{"compound": "YPdAu4", "space_group": "R3m", "system": "Pt substituting for Pd, 25% Pt", "method": "DFT-LDA", "D(E) averaged from about 0.4 eV below to about 0.4 eV above E_F [states/eV per atom]": 0.420}
{"compound": "2H-niobium disulfide", "space_group": "P63/mmc, hexagonal", "system": "Ir at the Nb position, on 1 of 8 sublattice sites", "method": "r²SCAN+D3(BJ)", "remark": "doubtful: the cells may differ in a second way, such as a distortion that only some of them made, so their differences needn't come from the stated change", "D(E) averaged from about 0.4 eV below to about 0.4 eV above E_F [states/eV per atom]": 0.363}
{"compound": "FeAl", "space_group": "Imma", "method": "DFT (PBEsol)", "D(E) averaged from about 0.4 eV below to about 0.4 eV above E_F [states/eV per atom]": 0.848, "degree of spin polarisation around E_F [%]": -24.16, "largest single-site spin moment (m_max) [μB]": 1.760, "observed": "FeAl (Pm-3m): ordered moment = 0 μB (for Fe)"}
{"compound": "ZrPtGa", "space_group": "P-62c, hexagonal", "system": "Hf at the Zr position, on 1 of 12 sublattice sites", "method": "HSE06 hybrid DFT", "D(E) averaged from about 0.4 eV below to about 0.4 eV above E_F [states/eV per atom]": 0.261}
{"compound": "ScPdNiGa", "space_group": "F-43m, cubic", "system": "Ti at the Sc position, on 1 of 8 sublattice sites", "method": "TASK", "D(E) averaged from about 0.4 eV below to about 0.4 eV above E_F [states/eV per atom]": 0.537}
{"compound": "CaPd6In6", "space_group": "Immm, orthorhombic", "method": "HSE06 hybrid DFT", "D(E) averaged from about 0.4 eV below to about 0.4 eV above E_F [states/eV per atom]": 0.429}
{"compound": "Zr8N7", "space_group": "C2/m", "system": "neutral N vacancy (site 2 of 4), 30-atom cell", "method": "DFT (PBEsol)", "D(E) averaged from about 0.4 eV below to about 0.4 eV above E_F [states/eV per atom]": 0.349}
{"compound": "Ba8Pt2Pd3", "space_group": "C2/m, monoclinic", "system": "neutral Pt-on-Pd antisite defect (site 2 of 2), supercell of 26 atoms", "method": "optB88-vdW", "D(E) averaged from about 0.4 eV below to about 0.4 eV above E_F [states/eV per atom]": 0.516}
{"compound": "BaMgPb", "space_group": "P4/nmm, tetragonal", "method": "optB88-vdW", "D(E) averaged from about 0.4 eV below to about 0.4 eV above E_F [states/eV per atom]": 0.254}
{"compound": "Ba2Nb5O9", "space_group": "P4/mmm, tetragonal", "method": "HSEsol", "D(E) averaged from about 0.4 eV below to about 0.4 eV above E_F [states/eV per atom]": 0.119}
{"compound": "Re3SnS4Te4", "space_group": "R3m", "system": "Bi substituting for Te (next to 2 Re and 1 Sn), 1 in 16", "method": "HSE06 hybrid DFT", "D(E) averaged from about 0.4 eV below to about 0.4 eV above E_F [states/eV per atom]": 0.330}
{"compound": "Sc6Al2CN", "space_group": "Fm-3m", "system": "neutral Sc-on-Al antisite, 40-atom cell", "method": "DFT (PBEsol)", "D(E) averaged from about 0.4 eV below to about 0.4 eV above E_F [states/eV per atom]": 0.565}
{"compound": "CoAl5", "space_group": "I4/mcm, tetragonal", "method": "DFT (PBEsol)", "D(E) averaged from about 0.4 eV below to about 0.4 eV above E_F [states/eV per atom]": 0.340}
{"compound": "Zr5Ge3", "space_group": "P63/mcm, hexagonal", "system": "Ta at the Zr position (15-fold site), x_Ta = 5%", "method": "vdW-DF2", "D(E) averaged from about 0.4 eV below to about 0.4 eV above E_F [states/eV per atom]": 0.602}
{"compound": "Sc2Ge3S3Te3", "space_group": "R3m, rhombohedral", "system": "Mg at the Sc position (3-fold site), on 1 of 6 sublattice sites", "method": "r²SCAN+rVV10", "D(E) averaged from about 0.4 eV below to about 0.4 eV above E_F [states/eV per atom]": 0.124}
{"compound": "Mg5Ga2 (pentamagnesium digallide)", "space_group": "C2/c, monoclinic", "method": "r2SCAN meta-GGA", "D(E) averaged from about 0.4 eV below to about 0.4 eV above E_F [states/eV per atom]": 0.309}
{"compound": "Ta4NbMo3", "space_group": "Pmmm, orthorhombic", "method": "HSE06 hybrid DFT", "D(E) averaged from about 0.4 eV below to about 0.4 eV above E_F [states/eV per atom]": 0.806}
{"compound": "Ba4SrGaAl5", "space_group": "P-6m2, hexagonal", "system": "neutral Al-on-Ba antisite defect (14-fold site), supercell of 44 atoms", "method": "HISS", "D(E) averaged from about 0.4 eV below to about 0.4 eV above E_F [states/eV per atom]": 0.489}
{"compound": "MoSi2-type Au2Al", "space_group": "I4/mmm, tetragonal", "system": "Ge at the Al position, on 1 of 16 sublattice sites", "method": "r²SCAN+SOC", "D(E) averaged from about 0.4 eV below to about 0.4 eV above E_F [states/eV per atom]": 0.240}
{"compound": "Ti3Pd2Al2", "space_group": "R-3m", "system": "neutral Pd-on-Ti antisite (next to 6 Al, 4 Pd and 4 Ti), 28-atom cell", "method": "r2SCAN meta-GGA", "D(E) averaged from about 0.4 eV below to about 0.4 eV above E_F [states/eV per atom]": 0.555, "degree of spin polarisation around E_F [%]": 17.40, "cell spin magnetic moment [μB]": 12.17, "largest single-site spin moment (m_max) [μB]": 1.213}
{"compound": "Zr6ZnSb2", "space_group": "P-62m, hexagonal", "method": "r2SCAN meta-GGA", "D(E) averaged from about 0.4 eV below to about 0.4 eV above E_F [states/eV per atom]": 0.647}
{"compound": "Mg2YSi2", "space_group": "P2/m, monoclinic", "system": "Sb at the Si position, on 1 of 12 sublattice sites", "method": "r2SCAN meta-GGA", "D(E) averaged from about 0.4 eV below to about 0.4 eV above E_F [states/eV per atom]": 0.323}
{"compound": "Hf2Mo3Cr", "space_group": "R-3m, rhombohedral", "system": "neutral Mo vacancy, supercell of 24 atoms", "method": "TASK", "D(E) averaged from about 0.4 eV below to about 0.4 eV above E_F [states/eV per atom]": 0.751}
{"compound": "W3VS5Se3", "space_group": "P3m1, trigonal", "method": "DFT-LDA", "D(E) averaged from about 0.4 eV below to about 0.4 eV above E_F [states/eV per atom]": 0.218, "degree of spin polarisation around E_F [%]": -4.71, "largest single-site spin moment (m_max) [μB]": 0.492}
{"compound": "CaYPt4Sn2", "space_group": "P-6m2", "system": "Ag substituting for Pt (next to 3 Ca, 4 Pt, 3 Sn and 1 Y), 1 in 16", "method": "r²SCAN+SOC", "D(E) averaged from about 0.4 eV below to about 0.4 eV above E_F [states/eV per atom]": 0.451}
{"compound": "ScRh4Ga3", "space_group": "R-3m", "system": "Pd substituting for Rh (8-fold site), 1 in 16", "method": "HSEsol", "D(E) averaged from about 0.4 eV below to about 0.4 eV above E_F [states/eV per atom]": 0.240}
{"compound": "Ba3Cu4P4", "space_group": "P-3m1", "system": "Zr substituting for Ba (site 2 of 2), 1 in 9", "method": "HSE12s", "D(E) averaged from about 0.4 eV below to about 0.4 eV above E_F [states/eV per atom]": 0.286}
{"compound": "Co3Si", "space_group": "P63/mmc, hexagonal", "system": "Ta at the Co position, on 1 of 18 sublattice sites", "method": "DFT (PBEsol)", "D(E) averaged from about 0.4 eV below to about 0.4 eV above E_F [states/eV per atom]": 1.226}
{"compound": "Ti13Ni2", "space_group": "P-1, triclinic", "system": "Mo at the Ti position (next to 3 Ni and 11 Ti), x_Mo = 3.85%", "method": "DFT-LDA", "D(E) averaged from about 0.4 eV below to about 0.4 eV above E_F [states/eV per atom]": 1.334}
{"compound": "Pd4MgAl3", "space_group": "Im-3m, cubic", "method": "AM05", "D(E) averaged from about 0.4 eV below to about 0.4 eV above E_F [states/eV per atom]": 0.354}
{"compound": "L12 NbIr3", "system": "Sb at the Ir position, on 1 of 24 sublattice sites", "method": "DFT-LDA", "D(E) averaged from about 0.4 eV below to about 0.4 eV above E_F [states/eV per atom]": 0.434}
{"compound": "TiTaC2", "space_group": "P4/mmm, tetragonal", "system": "neutral Ti vacancy, supercell of 32 atoms", "method": "AM05", "D(E) averaged from about 0.4 eV below to about 0.4 eV above E_F [states/eV per atom]": 0.267}